DFT results

DFT-PBEsol predicts that monoclinic Ti2BC(100) surface (space group P21/m) (13.1 Å thick) has a work function of 3.21 eV.

DFT-PBE gives monoclinic Zn3SSeTe(010) surface (space group Cm) (8.2 Å thick) an electron affinity of 3.67 eV.

DFT-PBE gives orthorhombic NiCoFe2 (space group Pmmm) a volume of 11.3 Å³/atom.

SCAN predicts that tetragonal WGeSi(110) surface (space group I4mm) (11.6 Å thick) has a work function of 4.42 eV.

DFT-PBE gives a neutral O vacancy (VO) in hexagonal YCsO2 (space group P63/mmc) (32-atom host supercell, chemical potentials taken from the elemental phases) (remark: doubtful: it includes the strain energy of another functional's geometry) a formation energy of 6.58 eV.

DFT-PBEsol gives a neutral Al-on-Ru antisite in RuCuAl4 (space group R-3m) (24-atom cell, from the pure elements) a formation energy of 1.36 eV.

DFT (LDA) predicts that tetragonal SnHfSe4(001) surface (space group I41/a) (13.7 Å thick) (remark: doubtful: it includes the strain energy of another functional's geometry) has a surface energy of 0.63 J/m2.

DFT (LDA) gives tetragonal V3B2(100) surface (space group P4/mbm) (8.5 Å thick) a calculated band gap of 0.00 eV. Experimentally, bulk V3B2 (P4/mbm) has a band gap of 0 eV (metallic, no gap).

optB88-vdW predicts that a sheet of MoSSe (space group P-3m1) (5 layers) (remark: doubtful) has an electron affinity of 4.91 eV.

PET-MAD-S 1.6+D3(BJ) (machine-learned potential) predicts that monoclinic Zn4S2SeTe(010) surface (space group Cm) (10.1 Å thick) has a surface energy of 0.55 J/m2.

MACE-MPA-0 (machine-learned potential) gives tetragonal Hg2CdZnS4 (space group P-42m) a volume of 25.0 Å³/atom.

DFT (r2SCAN) gives Cu (space group Fm-3m) a density of states within about 0.2 eV of the Fermi level of 0.283 states/eV per atom and a mean Fermi velocity of 11.44 10⁵ m/s.

PBE+D2 predicts that a sheet of monoclinic NbOBrI (space group C2) (1-layer) has an ionization energy of 5.54 eV.

DFT-PBE predicts that cubic ZnCuNi2(110) surface (space group Fm-3m) (8.1 Å thick) has a work function of 4.73 eV.

DFT-PBEsol predicts that a neutral Mg vacancy (VMg) in trigonal ZnMgO2 (space group P3m1) (36 atoms/cell) has a mean outward shift of the defect site's first shell of neighbours of 0.216 Å and a largest shift of a host atom of 0.244 Å.

PBE+D3(BJ) predicts that chalcopyrite InLiTe2 (space group I-42d) has a volume of 32.0 Å³/atom.

r²SCAN+D3(BJ) predicts that a sheet of trigonal MoSeTe (space group P-3m1) (1-layer) has a mean electron effective mass of 0.57 m_e.

DFT (LDA) predicts that a neutral O vacancy (site 2 of 2) in GaAlO3 (space group R32) (40-atom cell) has a calculated widest gap near the Fermi level of 2.482 eV and a calculated gap between filled and empty levels of 2.482 eV. Measurements on GaAlO3 (alloy, R-3c) find a band gap of 6.45 eV (film, XPS energy-loss onset).

DFT-PBEsol predicts that tetragonal AuKRb2O (space group P4/mmm) has an elastic Debye temperature of 164.9 K.

DFT-PBEsol predicts that CuPt-ordered GaInSb2(11-20) surface (space group R3m) (6.7 Å thick) has an ionization energy of 4.62 eV.

PW91 gives orthorhombic SnZnCdO4 (space group Pmma) (remark: doubtful: it includes the strain energy of another functional's geometry) a formation energy of -1.43 eV/atom.

DFT-PBEsol predicts that AlMn2B2 MAB phase(100) surface (5.7 Å thick) has a mean distance to the nearest neighbour of 1.994 Å, a distance between the film's outermost nuclei of 4.485 Å and a shortest distance between two atoms of 1.731 Å.

DFT-PBE predicts that cubic Ag2LiGe(110) surface (space group Fm-3m) (9.1 Å thick) has a surface energy of 0.66 J/m2.

DFT-PBE predicts that trigonal PtPdSbI (space group P3m1) has a lattice constant a of 4.233 Å, a lattice constant c of 5.947 Å, a density of 9.901 g/cm³, a mean distance to the nearest neighbour of 2.801 Å and a shortest distance between two atoms of 2.762 Å.

DFT-PBE predicts that Al3BP4 (space group P-43m) has a volume of 18.3 Å³/atom.

r²SCAN+D3(BJ) gives a sheet of monoclinic TiHfS4 (space group C2/c) (2-layer stack) an electron affinity of 5.62 eV.

MACE-MPA-0 (machine-learned potential) gives a neutral Li interstitial in 2H-MoS2 (space group P63/mmc) (24-atom cell, S-rich) (remark: doubtful: it includes the strain energy of another functional's geometry) a formation energy of -1.17 eV.

MACE-MPA-0 (machine-learned potential) gives a neutral Mg vacancy (VMg) (4-fold site) in rhombohedral Ga2MgO4 (space group R3m) (28-atom host supercell, chemical potentials taken from the elemental phases) a formation energy of 8.59 eV.

PET-OMat-S (machine-learned potential) predicts that a neutral Si vacancy (VSi) in β-Si3N4 (in the nitrogen-rich limit, using a cell of 28 atoms) has a formation energy of 8.52 eV.

rev-vdW-DF2 gives a neutral S vacancy (VS) (next to 3 W) in hexagonal WTaS4 (space group P-6m2) (24 atoms/cell) a density of states within about 0.4 eV of the Fermi level of 0.424 states/eV per atom.

DFT-PBE predicts that monoclinic AlAgSeTe (space group Cc) has a formation energy of -0.48 eV/atom.

DFT-PBE predicts that the (100) surface of Co3NiCu2 (space group C2/m) (8.3 Å film) has a density of states within about 0.2 eV of the Fermi level of 1.321 states/eV per atom, a spin polarisation near the Fermi level of -73.31 % and a largest spin moment on one atom of 1.830 μB.